DFT results

* Mo3Cu (Pm-3m): DFT (LDA) density of states within about 0.2 eV of the Fermi energy 0.571 states/eV per atom, mean carrier speed at the Fermi energy 6.304 10⁵ m/s
* ordered Ta0.5Nb0.5 (Pm-3m), on the lattice of TaMo: DFT-r2SCAN density of states within about 0.2 eV of the Fermi energy 1.294 states/eV per atom, mean carrier speed at the Fermi energy 5.999 10⁵ m/s, isotropically averaged Drude plasma energy 9.837 eV, mean ρ_0 × λ over crystal directions 3.819 10⁻¹⁶ Ω m²
* alpha-Ti (P63/mmc): DFT-PBEsol density of states within about 0.2 eV of the Fermi energy 1.053 states/eV per atom, mean carrier speed at the Fermi energy 2.551 10⁵ m/s, modulus of rigidity (Hill average) 45.07 GPa, Young's modulus E in the Hill approximation 120.2 GPa, stiffness matrix element C11 180.8 GPa, stiffness matrix element C12 92.80 GPa; vs measured: shear modulus = 46 GPa (ultrasonic pulse-echo), Young's modulus = 116 GPa (α, hcp, annealed), C11 = 162 GPa (hexagonal, single crystal, 298 K), C12 = 90 GPa (single crystal)
* Al3Ag (P4/mmm): DFT-r2SCAN density of states within about 0.2 eV of the Fermi energy 0.284 states/eV per atom, mean carrier speed at the Fermi energy 11.78 10⁵ m/s, modulus of rigidity (Hill average) 47.46 GPa, Young's modulus E in the Hill approximation 122.5 GPa, stiffness matrix element C11 186.4 GPa, stiffness matrix element C12 57.14 GPa
* AlB2-type ScB2 (P6/mmm), +1.5% shear strain between [11-20] and [0001]: PW91 density of states within about 0.2 eV of the Fermi energy 0.312 states/eV per atom, mean carrier speed at the Fermi energy 5.917 10⁵ m/s, isotropically averaged Drude plasma energy 5.507 eV, mean ρ_0 × λ over crystal directions 10.09 10⁻¹⁶ Ω m², strain energy E_s 1.265 meV per atom, shear stress 2.708 GPa
* rocksalt scandium monosulfide: DFT-r2SCAN density of states within about 0.2 eV of the Fermi energy 0.515 states/eV per atom, mean carrier speed at the Fermi energy 7.505 10⁵ m/s, isotropically averaged Drude plasma energy 6.681 eV, mean ρ_0 × λ over crystal directions 8.688 10⁻¹⁶ Ω m²
* L12 scandium trialuminide, +2.4% biaxial strain in the (111) plane: DFT-r2SCAN density of states within about 0.2 eV of the Fermi energy 0.324 states/eV per atom, mean carrier speed at the Fermi energy 7.270 10⁵ m/s, isotropically averaged Drude plasma energy 5.800 eV, ħω_p,ab 5.791 eV, free-carrier plasma energy in the c direction 5.818 eV, mean ρ_0 × λ over crystal directions 13.10 10⁻¹⁶ Ω m²
* perovskite-type YRh3B: DFT-PBEsol density of states within about 0.2 eV of the Fermi energy 0.683 states/eV per atom, isotropically averaged Drude plasma energy 3.849 eV, mean ρ_0 × λ over crystal directions 11.88 10⁻¹⁶ Ω m²
* B2 YIr (Pm-3m): DFT (LDA) (remark: doubtful: the k-mesh, or the interpolation on it, may be too coarse) density of states within about 0.2 eV of the Fermi energy 0.242 states/eV per atom, mean carrier speed at the Fermi energy 2.358 10⁵ m/s
* Ta2WN3 (P-6): DFT-PBE density of states within about 0.2 eV of the Fermi energy 0.371 states/eV per atom
* L12 TiPd3, on the lattice of TiZn3: DFT-PBEsol (remark: doubtful) density of states within about 0.2 eV of the Fermi energy 0.317 states/eV per atom
* AlB2-type VB2 (P6/mmm): DFT (LDA) density of states within about 0.2 eV of the Fermi energy 0.394 states/eV per atom, mean carrier speed at the Fermi energy 5.045 10⁵ m/s